DFT results

LDA run on Sc3GaO6 [R32], R32 order with 50% unlike pairs finished: density = 4.608 g/cm³, mean distance to the nearest neighbour = 2.007 Å, lattice constant a = 5.198 Å, lattice constant c = 27.78 Å
CHGNet 0.3.0 (machine-learned potential) run on monoclinic Bi3SbPO4Cl [Cm, no. 8] finished: volume = 19.9 Å³ per atom
LDA run on Ti2ZrS3Se3 [P3m1], +4.5% uniaxial strain along [1-100] finished: volume = 20.2 Å³ per atom
PBEsol run on tetragonal Pt2CoNiAl4 [P4/mmm, no. 123] finished: density of states within about 0.2 eV of the Fermi level = 0.443 states/eV per atom
PBEsol run on monoclinic TiSnSi2O8 [C2, no. 5], cell parameters taken from SnSi2GeO8 finished: hole mass (harmonic mean over directions) = 3.240 m_e
PBE run on AlSb [F-43m], -4.5% biaxial strain in the (001) plane, other dimensions held finished: calculated smallest direct gap = 2.005 eV [observed: unstrained AlSb (F-43m): smallest direct gap 2.3 eV]
PBE run on tetragonal BaAl2HfO6 [P4/mmm, no. 123], at p = 7.5 GPa finished: volume = 10.4 Å³ per atom
PBE run on orthorhombic PtNiSi2 [Pmc21, no. 26], under uniaxial strain of -4.5% in the [001] direction, other dimensions fixed finished: mean distance to the nearest neighbour = 2.314 Å, shortest distance from Ni to its first shell of neighbours = 2.294 Å, longest distance from Ni to its first shell of neighbours = 2.811 Å
rev-vdW-DF2 run on hexagonal LaZn3Si2 [P6/mmm, no. 191], initial space group P6/mmm finished: density of states within about 0.4 eV of the Fermi level = 0.455 states/eV per atom
PBEsol run on orthorhombic Hf2ZrC3 [Cmmm, no. 65] finished: calculated band gap = 0.00 eV
PBE run on Sr3Ni2As4 [C2/c] finished: lattice constant a = 8.779 Å, lattice constant b = 17.47 Å, lattice constant c = 6.457 Å, β of the conventional cell = 112.3 °
vdW-DF run on trigonal CuBr2 [P-3m1, no. 164] finished: net moment = 0.33 μB per atom
LDA run on tetragonal ordered Sn0.5Ge0.5O [P4/nmm, no. 129], (001) in-plane biaxial strain of -3% finished: volume = 14.3 Å³ per atom
PBE run on trigonal Pb2CdSe3 [P-3m1, no. 164] finished: lowest optical phonon at the zone centre (negative if imaginary) = 41.85 cm⁻¹
PBE run on Li2Mn3VO8 [C2/m] finished: density = 4.207 g/cm³, mean distance to the nearest neighbour = 1.927 Å, lattice constant a = 9.981 Å, lattice constant b = 5.938 Å, lattice constant c = 5.812 Å, β of the conventional cell = 125.0 °
rVV10 run on Sn2SSe [Pmn21], at 2 GPa finished: lowest optical phonon at the zone centre (negative if imaginary) = 33.47 cm⁻¹
PBEsol run on GaAlO3 [P21], +0.75% uniaxial strain along [100] finished: lattice constant a = 5.657 Å, lattice constant b = 5.004 Å, lattice constant c = 5.674 Å, density = 3.447 g/cm³, mean distance to the nearest neighbour = 1.747 Å, shortest distance from O to its first shell of neighbours = 1.699 Å
PBEsol run on FePTe3, 2D sheet, uniaxial strain εyy = +4%, y in-plane and ⊥ shortest lattice vector (remark: doubtful: the gap is so narrow that the bands may be crossed or inverted) finished: calculated smallest direct gap = 0.238 eV
optB88-vdW run on monoclinic Ti7C2N5 [C2/m, no. 12], C2/m-type order, 52% pairs of dissimilar atoms finished: density of states within about 0.4 eV of the Fermi level = 0.353 states/eV per atom
PET-OMAD-S (machine-learned potential) run on cubic HfSi5N8 [F-43m, no. 216] finished: volume = 9.2 Å³ per atom
PBE run on hexagonal NbSeTe [P63mc, no. 186] finished: density of states within about 0.2 eV of the Fermi level = 0.984 states/eV per atom
LAK run on CdO [F-43m], +1.5% biaxial strain in the (001) plane, other dimensions held (remark: doubtful: the differences between the cells may be largely numerical noise or rounding) finished: lowest optical phonon at the zone centre (negative if imaginary) = 304.5 cm⁻¹
PBEsol run on tetragonal V6Zn2CSe [P4/mmm, no. 123] finished: net moment = 0.23 μB per atom
MACE-MPA-0 (machine-learned potential) run on cubic Cu4In7Sn [P-43m, no. 215] (remark: without LO-TO splitting) finished: top optical phonon = 139 cm⁻¹
PBEsol run on rhombohedral ZnGeN2 [R3m, no. 160], under uniaxial strain of +2% in the [0001] direction, other dimensions fixed finished: energy relative to the unstrained cell = 4.225 meV/atom, uniaxial stress, positive in tension = 6.020 GPa
PBEsol run on monoclinic ordered Cd0.5Zn0.5MnTe2 [Cm, no. 8], (001) in-plane biaxial strain of +2% finished: net moment = 1.25 μB per atom
r²SCAN run on full-Heusler TaFe2Al [Fm-3m, no. 225] finished: volume = 12.6 Å³ per atom
LDA run on InGa3N4 [Pm] finished: calculated smallest direct gap = 0.884 eV [observed: InGa3N4 (alloy, P63mc): band gap 2.55 eV (film, 105 nm, 295 K, optical transmission)]
PET-OMat-S (machine-learned potential) run on 4H-ZnS [P63mc], -2.25% biaxial strain in the (0001) plane, other dimensions held finished: energy relative to the unstrained cell = 11.28 meV/atom, mean in-plane stress, positive in tension = -4.152 GPa
SevenNet-0 (machine-learned potential) run on tetragonal Mo2Ag2Cu [I4mm, no. 107] finished: energy of formation = 0.34 eV per atom
PET-OMAD-S (machine-learned potential) run on hexagonal ZnIn2SnO6 [P-6m2, no. 187], at p = 1.5 GPa finished: volume = 12.5 Å³ per atom
r²SCAN run on hexagonal CsNiCl3 [P63/mmc, no. 194], +1.2% strain applied along the [0001] axis finished: lattice constant a = 7.199 Å, lattice constant c = 5.999 Å, density = 3.675 g/cm³, mean distance to the nearest neighbour = 2.651 Å, shortest distance from Cl to its first shell of neighbours = 2.413 Å, longest distance from Cl to its first shell of neighbours = 2.413 Å [observed: unstrained CsNiCl3 (BaNiO3 type, P63/mmc): a = 7.17, c = 5.94 Å]